Computed values

MgLaFe2Sb2 (P-3m1) | PBEsol+SOC | net moment: 0.59 μB per atom
gadolinium trihydride (P6₃/mmc), -1% (0001) biaxial strain | PBEsol+SOC | net moment: 1.74 μB per atom
NdSe₃ (Cmcm), at the lattice parameters of NdTe₃ | rev-vdW-DF2 | net moment: 0.73 μB per atom
PdCrSe₄ (P2/m) | hybrid DFT (HSE06) | net moment: 0.45 μB per atom
Heusler Co₂FeIn | DFT (r2SCAN) | net moment: 1.37 μB per atom
MnFe4Pt3Co4 (Pmmm) | hybrid DFT (HSE06) (remark: doubtful: it relaxed to a cell whose proportions differ from the given one's by over 8%) | net moment: 2.12 μB per atom
CoPd₃ (R3̄m), at a pressure of 15 GPa | OFR2 | net moment: 0.72 μB per atom [measured: CoPd3 (alloy, Fm-3m) at ambient pressure: saturation moment per atom = 0.85 μB (magnetic induction)]
Co₅Cu₂ (Immm) | DFT (r2SCAN) | net moment: 1.31 μB per atom
AgCo4Ni3 (P3m1) | DFT (r2SCAN) | net moment: 1.14 μB per atom
Sc3Mn2IrSnGe2 (Amm2), +4.5% uniaxial strain along [010], other dimensions held | DFT (r2SCAN) | net moment: 0.80 μB per atom
Sr2VO3 (C2/m) | PBEsol+SOC | net moment: 0.00 μB per atom
Co6SiSb (P4/mmm) | MVS | net moment: 0.95 μB per atom
bilayer Ruddlesden–Popper La₃Co₂O₇ | hybrid DFT (HSE06) (remark: doubtful) | net moment: 0.08 μB per atom
HfCo₂Al (P4/mmm) | DFT (PBEsol) | net moment: 0.08 μB per atom [measured: HfCo2Al (Fm-3m): saturation moment per atom = 0.203 μB (at 4.2 or 5 K)]
ErZrBi (P4/nmm) | hybrid DFT (HSE06) | net moment: 0.75 μB per atom
FeIn₂ (Fddd) | DFT (r2SCAN) (remark: not the ground state) | net moment: 0.78 μB per atom